Simulation summary

rev-vdW-DF2 predicts that a neutral Mo vacancy (site 2 of 4) in Mo4SSe7 in P3m1 (36-atom cell) (remark: doubtful: the moment doesn't fit the electron count, so bands are partly filled on this k-mesh) has a computed energy separation between the highest filled and lowest empty states of 0.000 eV.

PBEsol predicts that N substituting for O (next to 4 Li and 2 Ti) in LiTiO2 in P4/mmm (1 in 16) has a DOS near E_F (about ±0.4 eV) of 0.262 states/eV per atom.

LDA predicts that a 2D sheet of MoSSe in P3m1 (3-layer) has a computed smallest direct gap of 1.524 eV.

HSE06 predicts that a 2D sheet of InAlS3 in Cm (1 layer thick) (remark: doubtful) has an ionization potential (IP) of 7.10 eV.

PBEsol gives a (110)-oriented surface of zinc blende Sn0.5Ge0.5 (H-passivated thin film, t = 6.6 Å) (remark: doubtful: it includes the strain energy of another functional's geometry) an E_surf with the bulk solid and H2 molecules as reference states of 0.415 J/m^2.

HSEsol predicts that VNbO4 in Pmma has a largest local magnetic moment (spin contribution) of 1.704 μB.

MACE-MPA-0 (machine-learned potential) predicts that FeB-type ZrGe has a ΔE_f of -0.82 eV atom⁻¹.

HSE06 predicts that a (11-20)-oriented surface of MgGeN2 in P3m1 (6.4 Å thick film) has a computed smallest direct gap of 2.247 eV. Experiment gives MgGeN2 (Pna21) a band gap of 4.28 eV (film, optical transmittance).

PET-OMAD-S (machine-learned potential) gives ordered PbS0.5Se0.5 in R-3m an atomic volume of 27.1 Å3/atom.

TPSS gives MnNiP in P-62m a DOS near E_F (about ±0.4 eV) of 0.594 states/eV per atom, a spin polarization around the Fermi energy of -48.85 % and a largest local magnetic moment (spin contribution) of 2.359 μB.

PBE predicts that a (100)-oriented surface of ZrNiSi2 in Pmn2_1 (7.7 Å thick film) has a DOS near E_F (about ±0.2 eV) of 0.340 states/eV per atom.

PBE gives S substituting for Sb in In3As2Sb in P3m1 (1 in 4) a computed energy separation between the highest filled and lowest empty states of 0.000 eV.

PBE predicts that TlInF6 in R-3 has a crystal density of 5.341 g/cm³, a mean distance to the closest neighbouring atom of 2.112 angstrom, a c of 14.93 angstrom, an average nearest-neighbor distance around In (CN = 6) of 2.100 angstrom and an average nearest-neighbor distance around Tl (CN = 6) of 2.197 angstrom.

PBE predicts that a Pb dopant on a Ta site (Pb_Ta) (next to 4 Mo and 4 W) in Ta2WMo2 in I4mm (25% Pb doping) has a DOS near E_F (about ±0.4 eV) of 0.766 states/eV per atom.

PBEsol gives a thin (110)-oriented layer of CoFe (t ≈ 10 Å, outermost Fe atoms replaced with Mo) a work function φ of 4.58 eV.

PBEsol gives the (001) surface of NiB in Cmcm (8.9 Å film) a surface energy σ of 2.82 J/m^2.

PBE gives a Hf dopant on a Zr site (Hf_Zr) in Zr2BC in R-3m (1-in-14 replacement) an energy of substitution of -0.03 eV.

LDA gives the (11-20) surface of Al2AsP in P3m1 (9.9 Å film) an ionization potential (IP) of 5.68 eV.

PET-MAD-S 1.6 (machine-learned potential) predicts that a neutral Nb interstitial in TaNbS2Te2 in P-6m2 (24-atom cell, from the pure elements) (remark: doubtful: it includes the strain energy of another functional's geometry) has a defect formation energy of -0.34 eV.

PBE predicts that Hf substituting for Bi in BiF5 in I4/m (1 in 4) has a total spin magnetic moment of the cell of 1 μB and a largest local magnetic moment (spin contribution) of 0.497 μB.

PBEsol gives Cs3CuO in P6_3/mmc an average electron effective mass of 0.54 m_0.

LDA predicts that a (110)-oriented surface of CsCl-type LaHg (16.6 Å thick film) has a DOS near E_F (about ±0.2 eV) of 1.282 states/eV per atom.

PBE predicts that a (010)-oriented surface of Cd2ZnSTe2 in Cm (8.8 Å thick film) has an ionization potential (IP) of 5.53 eV.

revPBE+D3 predicts that monoclinic Ga2O3 has a ΔE_f of -1.82 eV atom⁻¹. Experimentally, it has a formation enthalpy of -1089.1 kJ/mol (monoclinic, 298 K).